DFT results

[r²SCAN] BaPd3O4 (Pm-3n, #223): average DOS within approximately ±0.4 eV of the Fermi level = 0.273 states/eV per atom
[r2SCAN-L] CaInB2O6 (R-3, #148): average DOS within approximately ±0.4 eV of the Fermi level = 0.474 states/eV per atom
[LDA] Zr5TiZn6 (Cmmm, #65): average DOS within approximately ±0.4 eV of the Fermi level = 0.587 states/eV per atom
[PET-OMat-S (machine-learned potential)] nickel tungsten oxide (C2/m, #12): compression modulus = 128 GPa; vs measured: NiWO4 (monoclinic wolframite, P2/c): bulk modulus = 137 GPa (powder, high-pressure synchrotron XRD)